Simulation summary

trigonal Tl3MgHg2F9 [P-3m1, #164] / HSE06 hybrid DFT / computed band gap 4.66 eV
monoclinic CuRh2Se4 [C2/m, #12] / r2SCAN meta-GGA / computed band gap 0.00 eV; vs measured: CuRh2Se4 (Fd-3m): band gap = 0 eV (a metal, no gap)
CsScGeCl6 [P312] / HSE06 hybrid DFT / computed band gap 4.37 eV
monoclinic NaCrW2O8 [P2/c, #13] / HSE06 hybrid DFT / computed band gap 3.46 eV
tetragonal Ti2FeCoIr2Ga2 [P-4m2, #115] / r2SCAN meta-GGA / computed band gap 0.00 eV
cubic ordered KMg0.5Hg0.5F3 [Fm-3m, #225] / r2SCAN meta-GGA / computed band gap 3.78 eV
orthorhombic antimony oxysulfide (Sb2OS2) [Cmc21, #36] / HSE06 hybrid DFT / computed band gap 1.07 eV
Ra2PoF8 [Imm2] / r2SCAN meta-GGA / computed band gap 5.46 eV
Fe3Ir2Pd [P4/mmm] / HSE06 hybrid DFT / computed band gap 0.00 eV
orthorhombic MgAgGa [Pmma, #51] / r2SCAN meta-GGA / computed band gap 0.00 eV
Mn3Fe2Ti(PO4)6 [P1] / HSE06 hybrid DFT / computed band gap 1.21 eV
cubic ZnIn7 [Fm-3m, #225] / r2SCAN meta-GGA / computed band gap 0.00 eV
tetragonal Ba2AgAu3As4 [P-4m2, #115] / HSE06 hybrid DFT / computed band gap 0.00 eV
triclinic C20H16Br2CuN8O8 [P-1, #2] / r2SCAN+rVV10 / computed band gap 1.60 eV
RbCeCoF6 [Imma] / HSE06 hybrid DFT / computed band gap 4.39 eV
trigonal Ti8C3P2N3 [P-3m1, #164] / r2SCAN meta-GGA / computed band gap 0.00 eV
monoclinic Pb2MnO2Cl2 [C2/m, #12] / HSE06 hybrid DFT / computed band gap 2.85 eV
triclinic Ti3O5(SO3) [P1, #1] / r2SCAN+U / computed band gap 2.62 eV
orthorhombic ZnNiFeO(PO4)2 [Pnma, #62] / HSE06 hybrid DFT / computed band gap 1.06 eV
hexagonal YNi2Pt3 [P6/mmm, #191] / r2SCAN meta-GGA / computed band gap 0.00 eV
ZrNb2Ru3 [P4/mmm] / r2SCAN meta-GGA / computed band gap 0.00 eV
monoclinic CaYAl3O7 [P21, #4] / HSE06 hybrid DFT / computed band gap 5.97 eV
orthorhombic Y6BiSe4 [Cmcm, #63] / r2SCAN+rVV10 / computed band gap 0.00 eV
CsCl-type yttrium monoantimonide [Pm-3m, #221] / HSE06 hybrid DFT / computed band gap 0.00 eV
hexagonal ordered BaAgSb0.5P0.5 [P-6m2, #187] / HSE06 hybrid DFT / computed band gap 0.51 eV
orthorhombic NaAgNpSe3 [Cmcm, #63] / HSE06 hybrid DFT / computed band gap 1.72 eV
C8H12FeKN8 [C2/c] / HSE06 hybrid DFT / computed band gap 3.08 eV
hexagonal Ba3RuN3 [P63/m, #176] / HSE06 hybrid DFT / computed band gap 0.34 eV
tetragonal Ti8PdSi2Bi4 [I-42m, #121] / r2SCAN meta-GGA / computed band gap 0.00 eV
orthorhombic ordered CuSe0.75S0.25 [Pmn21, #31] / HSE06 hybrid DFT / computed band gap 0.00 eV
orthorhombic BaYAgS3 [Cmcm, #63] / HSE06 hybrid DFT / computed band gap 2.54 eV
rhombohedral NaRaSc(BO3)2 [R-3, #148] / HSE06 hybrid DFT / computed band gap 5.35 eV